First-principles data

PET-OMat-S (machine-learned potential) run on Cu1 S2 Sc1 (P-4m2, #115) finished: volume = 21.2 Å³ per atom; vs measured: Cu1 S2 Sc1 (P3m1): volume 18.40 Å³/atom (diffraction)
r2SCAN+rVV10 run on Ag2 Pt1 Ti1 (P2_1/m, #11) finished: ΔEf = -0.35 eV per atom
DFT-PBEsol run on Ir8 Pt1 (I4/mmm, #139) (remark: without LO-TO splitting) finished: ω_max(Γ) = 198 cm⁻¹
MACE-MPA-0 (machine-learned potential) run on InAuSn (I4/mmm) (remark: without LO-TO splitting) finished: ω_max(Γ) = 138 cm⁻¹
PET-OMat-S (machine-learned potential) run on La2 N3 (P-3m1, #164) finished: volume = 17.5 Å³ per atom
mBEEF run on Mo1 Pt1 Si3 Ti1 (Amm2, #38), +2.4% uniaxial strain along [001], other dimensions held finished: calculated energy band gap = 0.00 eV
r2SCAN+D3(BJ) run on C13H10N4Te5 (C2) finished: volume = 14.7 Å³ per atom
PET-MAD-S 1.6 (machine-learned potential) run on Ni3 Ti2 V1 (R-3m, #166), -1% uniaxial strain along [1-100] finished: E_strain = 1.034 meV/atom, σ (uniaxial, tension positive) = -2.539 GPa